Li₃Ag₄Cd₆In₇S₂₀ (I-4)
functional: r²SCAN
mass per unit volume: 4.38 g/cm³
ΔE vs. competing phases: 24 meV atom⁻¹
E_coh: 3.25 eV per atom

Ni₂AlSi (P4/mmm)
functional: r²SCAN
bulk modulus B_0: 193 GPa

InS (indium(II) sulfide) (Cm), no spin
functional: r2SCAN+rVV10
calculated minimum vertical gap between the valence and conduction bands: 0.84 eV
experimental value: InS (orthorhombic, Pnnm): smallest direct gap 2.58 eV (single crystal, 10 K, optical absorption)

Dy₂NCl₃ (Pbcn)
functional: r2SCAN+rVV10
formation energy from the elements: -2.55 eV per atom